DFT results

SevenNet-l3i5 (machine-learned potential) predicts that H$_{2}$CdGeO$_{4}$ (Pm, No. 6) (-3% biaxial strain in the (001) plane) has an E$_{strained}$ − E$_{unstrained}$ of 11.43 meV per atom and an average in-plane normal stress (+ tensile, − compressive) of -6.662 GPa.
r2SCAN gives ScAg2 (P6/mmm) (at 3 GPa) a volume of 18.5 Å³ per atom.
PBEsol+SOC predicts that Ru$_{3}$Rh (Pm$\bar{3}$m, No. 221) (+1% biaxial strain in the (110) plane) has a density of electronic states g(E) within roughly 0.2 eV on either side of the Fermi level of 0.972 states/eV per atom and a ⟨v$_{F}$⟩ of 6.089 10⁵ m/s.
vdW-DF-C09 gives VS2 (P-3m1) a density of electronic states g(E) within roughly 0.2 eV on either side of the Fermi level of 0.697 states/eV per atom, a ⟨v$_{F}$⟩ of 3.349 10⁵ m/s, a VRH shear modulus G of 43.39 GPa, a Hill-averaged Young's modulus of 103.8 GPa, an elastic stiffness coefficient c$_{11}$ of 194.9 GPa and an elastic stiffness coefficient c$_{12}$ of 32.90 GPa.
HSE06 predicts that cubic perovskite lead metastannate (at 7.5 GPa) has a calculated energy gap of 3.60 eV. In experiments on PbSnO3 (Fd-3m) at ambient pressure, the band gap is 2.8 eV (powder, UV-vis diffuse reflectance).
PET-MAD-S 1.6 (machine-learned potential) gives HfTi$_{8}$ (Amm2, No. 38) a VRH shear modulus G of 55.89 GPa and a Hill-averaged Young's modulus of 142.2 GPa.
MACE-MPA-0 (machine-learned potential) gives TiTaWAl$_{9}$ (Fmm2, No. 42) a volume of 15.0 Å³ per atom.
PBEsol gives Pb3Si5 (Pmm2) (+1% uniaxial strain along [100], other dimensions held) a density of electronic states g(E) within roughly 0.2 eV on either side of the Fermi level of 0.268 states/eV per atom, an E$_{strained}$ − E$_{unstrained}$ of 0.567 meV per atom and a uniaxial stress (tension positive) of 0.739 GPa.
HSE06 gives a 2D sheet of WTiTe$_{4}$ (remark: doubtful: this k-mesh is coarse for a metal) a WF of 5.01 eV.
revTPSS gives PdCo (R$\bar{3}$m, No. 166) (remark: not the ground state) a volume of 12.8 Å³ per atom.
HSE06 predicts that aluminum nitride has a calculated E$_{g}$^dir of 5.410 eV. Experimentally, it has a band gap of 6.1 eV (wurtzite, 0 K).
PBEsol predicts that AlB$_{3}$P$_{4}$ (P$\bar{4}$3m, No. 215) (remark: doubtful) has a total (electronic + ionic) dielectric constant of 10.5.
r2SCAN gives fluorite-type cobalt disilicide (Fm$\bar{3}$m, No. 225) a volume of 12.6 Å³ per atom. Experiment gives it a volume of 12.87 Å³/atom (diffraction).
PBEsol predicts that PtPd$_{2}$NiSi$_{4}$ (Pm, No. 6) (at 3 GPa) has a calculated energy gap of 0.00 eV.
PBE+D3(BJ) predicts that ZnSnO$_{2}$ (P4mm, No. 99) (at 2 GPa) has a calculated E$_{g}$^dir of 1.574 eV.
PBEsol gives BST50 (Pmm2, No. 25) (+2.4% uniaxial strain along [001]) a calculated E$_{g}$^dir of 2.388 eV. As measured, BaSrTi2O6 (alloy, Pm-3m) has a smallest direct gap of 3.96 eV (film, optical transmittance).
PBEsol predicts that bismuth(III) telluride (R$\bar{3}$m, No. 166) (-2.25% biaxial strain in the (0001) plane) has a calculated E$_{g}$^dir of 0.315 eV. Experiment gives unstrained Bi2Te3 (R-3m) a smallest direct gap of 0.18 eV.
vdW-DF predicts that LaRu3Si2 (P6/mmm) has a volume of 17.6 Å³ per atom. When LaRu3Si2 (P63/m) is measured, the volume is 16.55 Å³/atom (diffraction).
PBE predicts that W$_{3}$MoS$_{7}$Se (P3m1, No. 156) (-1.5% uniaxial strain along [1-100]) (remark: doubtful) has an electron effective mass m* of 0.58 m0.
PBE gives CdHgSe$_{2}$ (P$\bar{4}$m2, No. 115) (-1% biaxial strain in the (001) plane) a unit-cell parameter a of 4.369 Å, a lattice constant c of 6.304 Å, a density of 6.500 g/cc, a mean NN distance of 2.687 Å, a minimum first-shell distance around Se of 2.681 Å and a longest Se–neighbour distance in the first coordination sphere of 2.706 Å.
PBE+U gives NaYNi2F8 (I422) a unit-cell parameter a of 5.377 Å and a lattice constant c of 10.47 Å.
PBEsol predicts that a 2D sheet of ZnSnCl$_{6}$ (on the lattice of ZnGeCl6) has a mean NN distance of 2.433 Å, a thickness between the outermost atoms of 2.845 Å and a ⟨d$_{NN}$⟩ (Sn site, 6-fold coordination) of 2.442 Å.
r2SCAN gives BaSc$_{2}$HfO$_{6}$ (P4/mmm, No. 123) a calculated energy gap of 1.93 eV.
r2SCAN gives Pb$_{2}$FeNbO$_{6}$ (P4/mmm, No. 123) (remark: doubtful: it includes the strain energy of another functional's geometry) a heat of formation of -1.93 eV/atom.